Computed values

Within DFT (LDA), Ti4ZrN5 (R-3m) (at 6 GPa) is found to have a volume of 9.5 Å³ per atom.
intermetallic MoCu (#129) was studied in DFT (LDA), where its volume equals 13.3 Å³ per atom.
the zirconium tungsten nitride ZrW2N3 (#139) was studied in DFT-PBEsol, where its volume equals 10.5 Å³ per atom.
InAlNa2Si4O12 (#5) was studied in DFT-PBE, where its volume equals 11.2 Å³ per atom.
Within AM05, intermetallic SrAg2ZrSn2 (#160) (under biaxial strain of -1.6% in the (0001) plane) is found to have a volume of 24.9 Å³ per atom.
the vanadium nitride V3N5 (#63) was studied in DFT-PBEsol, where its volume equals 10.3 Å³ per atom.
When unstrained BaAgAs (P63/mmc) is measured, the volume is 27.32 Å³/atom (diffraction). Within DFT-r2SCAN, the barium silver arsenide BaAgAs (#194) (under biaxial strain of +1.5% in the (10-10) plane) is found to have a volume of 28.4 Å³ per atom.
the magnesium cadmium mercury selenide MgCd2Hg3Se6 (#156) (uniaxial strain ε = +2% along [1-100]) was studied in PET-OMat-S (machine-learned potential), where its volume equals 30.0 Å³ per atom.
Al5P3Sb2 (#160) was studied in DFT-PBEsol, where its volume equals 23.7 Å³ per atom.
In the lab, unstrained HfOs (Pm-3m) shows a volume of 16.99 Å³/atom (diffraction). intermetallic HfOs (#221) (under biaxial strain of +2% in the (111) plane) was studied in PW91, where its volume equals 17.7 Å³ per atom.
Within DFT-PBEsol, LaCeO3 (P3m1) (+0.8% biaxial strain in the (0001) plane) is found to have a volume of 15.5 Å³ per atom.
Within MACE-MPA-0 (machine-learned potential), Zn2EuCSe (#156) (under biaxial strain of -2% in the (0001) plane) is found to have a volume of 17.5 Å³ per atom.
alpha-Al2S3 (#169) (under biaxial strain of +2% in the (0001) plane) was studied in PET-MAD-S 1.6 (machine-learned potential), where its volume equals 21.9 Å³ per atom.
Within DFT-PBE, intermetallic BaMnPbBi (#44) is found to have a volume of 33.0 Å³ per atom.
In the lab, W (Im-3m) shows a volume of 15.85 Å³/atom (298 K, diffraction). hcp W was studied in PET-OMat-S (machine-learned potential), where its volume equals 16.6 Å³ per atom.
the lanthanum yttrium oxide LaYO3 (#156) was studied in SevenNet-0 (machine-learned potential), where its volume equals 15.3 Å³ per atom.
the hafnium zirconium titanium oxide Hf2ZrTiO8 (#121) (under biaxial strain of +3% in the (001) plane) was studied in DFT-PBE, where its volume equals 11.6 Å³ per atom.
the tungsten carbide W6C5 (#12) was studied in PET-OMat-S (machine-learned potential), where its volume equals 11.0 Å³ per atom.
Experiment gives unstrained SnNiZr (F-43m) a volume of 18.91 Å³/atom (diffraction). half-Heusler SnNiZr (under biaxial strain of +1% in the (001) plane) was studied in DFT (LDA), where its volume equals 18.3 Å³ per atom.
Within DFT-PBE, intermetallic TaNb (#11) is found to have a volume of 18.2 Å³ per atom.
Al2Ga4N3As3 (#156) (under biaxial strain of -2% in the (0001) plane) was studied in DFT-PBEsol, where its volume equals 15.9 Å³ per atom.
Within DFT-PBE, the calcium copper oxide CaCu2O2 (#141) (P = 15 GPa) is found to have a volume of 11.7 Å³ per atom.
Within Stillinger-Weber (force field), Hg2STe (#156) is found to have a volume of 29.0 Å³ per atom.
the iron germanide FeGe2 (#69) (under biaxial strain of +2% in the (001) plane) was studied in DFT-PBEsol, where its volume equals 14.2 Å³ per atom.
Ge3Si3N8 (C2) (+4.5% biaxial strain in the (100) plane) was studied in DFT-PBEsol, where its volume equals 10.8 Å³ per atom.
Within DFT-PBEsol, the hafnium molybdenum nitride HfMoN2 (#187) (P = 12 GPa) is found to have a volume of 10.3 Å³ per atom.
zinc-blende AlP was studied in DFT-PBE, where its volume equals 20.9 Å³ per atom.
Within SCAN, Li2NaAs (Fm-3m) is found to have a volume of 16.2 Å³ per atom.
Hg4SSeTe2 (#6) (P = 1.5 GPa) was studied in Stillinger-Weber (force field), where its volume equals 29.1 Å³ per atom.
Within DFT-r2SCAN, the indium tin telluride InSnTe2 (#123) is found to have a volume of 31.3 Å³ per atom.
Within DFT-PBEsol, the sodium lanthanum tantalum oxide NaLaTa2O6 (#123) is found to have a volume of 12.8 Å³ per atom.
In experiments on HgTe (F-43m), the volume is 33.50 Å³/atom (diffraction). Within DFT-PBEsol, cinnabar HgTe (#152) is found to have a volume of 29.9 Å³ per atom.